Computed values

## BaMgZrSe4 (P4/nbm), +0.8% biaxial strain in the (001) plane
r2SCAN meta-GGA results
length of lattice vector a: 8.346 Å
unit-cell edge length c: 6.641 Å
crystallographic density Dx: 4.083 g cm⁻³
mean nearest-neighbour (NN) spacing: 2.684 Å
shortest Mg nearest-neighbour distance: 2.622 Å
distance from magnesium to the furthest atom in its first coordination sphere: 2.622 Å

## Ti3Sn (Pm-3n)
RPA@r2SCAN results
formation energy from the elements: -0.32 eV/atom

## Zr2CS (R3m)
SCAN results
mean atomic volume: 15.4 Å³/atom
experimental value: Zr2CS (P63/mmc): volume 15.12 Å³/atom (diffraction)

## Na2Li2Cd2Se3S (C2)
r2SCAN meta-GGA results
remark: without LO-TO splitting
highest-frequency Γ mode without LO–TO splitting: 374 1/cm